Calculated properties

r2SCAN predicts that BiCs4H (Cmc2_1) has a r2SCAN electronic dielectric constant of 6.09.

r2SCAN gives Pb3In3Au4 (P3m1) a formation energy of -0.19 eV/atom.

PBE gives Os3Hf (Pm-3m) a magnetic moment per atom of 0.00 μ_B/atom.

r2SCAN+rVV10 gives AsPO4 (Pnma) a magnetic moment per atom of 0.00 μ_B/atom.

r2SCAN+rVV10 gives Bi2Sn5I10 (P-3m1) a formation energy of -0.45 eV/atom.

PBE gives Y2ScVO6 (P21/c) a magnetic moment per atom of 0.00 μ_B/atom.

HSE06 gives SnPbCs2 (C2/c) a computed Eg of 1.37 eV.

HSE06 gives SrB2O4 (C2/c) a computed Eg^dir of 7.04 eV.

Experiment gives HgCuSeCl (Pbam) a volume of 23.54 Å³/atom (diffraction). r2SCAN+rVV10 gives HgCuSeCl (Pbam) a volume per atom of 23.4 Å³/atom.

an optimally tuned hybrid (PBE-based) predicts that SnRb2O3 (Cmcm) has a SR exact-exchange weight from optimal tuning of 26.0 % and a quadratic spread of the Wannier function used to tune the functional of 1.17 Å².

r2SCAN predicts that U2TlKO6 (Fm-3m) has a bulk modulus B of 147 GPa.

Measurements on CeB2C2 (P4/mbm) find a volume of 11.19 Å³/atom (diffraction). PBE gives CeB2C2 (Pbam) a volume per atom of 11.1 Å³/atom.

r2SCAN+rVV10 gives Pb2K2TeSe2 (I2_12_12_1) a formation energy of -0.86 eV/atom.

r2SCAN predicts that CaRhIn (Pnma) has a shear modulus μ of 25 GPa and a Young's modulus of elasticity of 68 GPa.

r2SCANh predicts that AuLaOS (P4/nmm) has a computed Eg of 1.33 eV.

Experiment gives CoLiF4 (P21/c) a volume of 10.65 Å³/atom (diffraction). PBE gives CoLiF4 (P2_1/c) a volume per atom of 11.3 Å³/atom.